DFT results

CoNiB (space group Aem2), +0.75% biaxial strain in the (100) plane
functional: PET-OMat-S (machine-learned potential)
cell volume per atom: 8.8 Å³ per atom

WC-type ZrSe
functional: MS1
cell volume per atom: 20.0 Å³ per atom

HCl (space group Pnma), at 1.5 GPa
functional: r²SCAN+rVV10
cell volume per atom: 15.7 Å³ per atom
measured: HCl (Cmc21) at ambient pressure: volume = 19.77 Å³/atom (diffraction)

Fe₃Ta₂Zr (space group P4/mmm), spins alternating (110) planes
functional: r²SCAN
cell volume per atom: 14.9 Å³ per atom

C15 Ni₂La (space group Fd3̄m)
functional: r²SCAN
cell volume per atom: 16.3 Å³ per atom
measured: volume = 16.29 Å³/atom (diffraction)

VMoW₂Te₈ (space group P3m1)
functional: r²SCAN+rVV10
cell volume per atom: 25.9 Å³ per atom

BaPb2 (space group Pnma)
functional: r²SCAN
cell volume per atom: 38.8 Å³ per atom

Ba₃SiO (space group Pm3̄m)
functional: rSCAN
cell volume per atom: 31.2 Å³ per atom

PbGe₃ (space group P3m1)
functional: PET-OMAD-S (machine-learned potential)
cell volume per atom: 26.2 Å³ per atom

Mo4NbN4 (space group I4/m)
functional: r²SCAN+SOC
cell volume per atom: 10.8 Å³ per atom

BeHg4Te5 (space group I-4)
functional: r²SCAN
cell volume per atom: 32.4 Å³ per atom

GaNiW₄S₈ (space group F4̄3m)
functional: r²SCAN-L
cell volume per atom: 17.4 Å³ per atom

In3Ga4SbAs6 (space group Cm), +2% biaxial strain in the (001) plane
functional: PBEsol
cell volume per atom: 26.6 Å³ per atom

C₅RuSe₅ (space group C2/c)
functional: rVV10
cell volume per atom: 24.8 Å³ per atom

La2Co4InGa3 (space group P-4m2), -0.5% uniaxial strain along [001]
functional: PBEsol
cell volume per atom: 17.3 Å³ per atom

VNa₂S₂F (space group C2/m), at 16 GPa
functional: PBEsol
cell volume per atom: 12.7 Å³ per atom

CsCl-type AgLa (space group Pm-3m)
functional: optB88-vdW
cell volume per atom: 27.3 Å³ per atom
measured: volume = 26.58 Å³/atom (diffraction)

AlLiCu₄ (space group C2/m), +2% uniaxial strain along [001]
functional: PBEsol
cell volume per atom: 12.0 Å³ per atom

HfBaAs₂O₈ (space group C2/m)
functional: r²SCAN
cell volume per atom: 15.8 Å³ per atom

KAlTe2 (space group P42/m), -3% biaxial strain in the (001) plane
functional: MACE-MPA-0+D3(BJ) (machine-learned potential)
cell volume per atom: 43.0 Å³ per atom

L12 Cu₃Pd
functional: r²SCAN
cell volume per atom: 12.4 Å³ per atom
measured: volume = 12.56 Å³/atom (diffraction)

Ir₃V (space group Pm3̄m), at 2 GPa
functional: BEEF-vdW
cell volume per atom: 14.1 Å³ per atom
measured: Ir3V (Pm-3m) at ambient pressure: volume = 13.85 Å³/atom (diffraction)

BiSnIn (space group I4mm)
functional: MACE-MPA-0 (machine-learned potential)
remark: doubtful: it relaxed to a cell whose proportions differ from the given one's by over 8%
cell volume per atom: 29.3 Å³ per atom

TiWNi2Si2 (space group P21/m), at 10 GPa
functional: PET-OMat-S (machine-learned potential)
cell volume per atom: 12.4 Å³ per atom

NbTiLu₂O₇ (space group Cmcm)
functional: PBEsol
cell volume per atom: 11.8 Å³ per atom

Ru₂V₂Ti₂NbZr (space group P4̄m2)
functional: PET-OMat-S (machine-learned potential)
cell volume per atom: 16.0 Å³ per atom

ZnWO4 (space group Pnc2)
functional: r²SCAN
cell volume per atom: 11.1 Å³ per atom
measured: ZnWO4 (P2/c): volume = 11.07 Å³/atom (293 K, diffraction)

AlHf₂ (space group Cmcm)
functional: MACE-MPA-0 (machine-learned potential)
cell volume per atom: 19.9 Å³ per atom

Sn₃Se₂Te₄ (space group P3̄m1)
functional: rVV10
cell volume per atom: 30.4 Å³ per atom

HfTiCr4 (space group Pmma), -3% uniaxial strain along [100]
functional: r²SCAN
cell volume per atom: 13.8 Å³ per atom

ordered Cs₀.₅K₀.₅AlPb (space group P4mm)
functional: r²SCAN
cell volume per atom: 34.9 Å³ per atom

indium(I) selenide (space group Pn3̄m)
functional: CHGNet 0.3.0 (machine-learned potential)
cell volume per atom: 45.9 Å³ per atom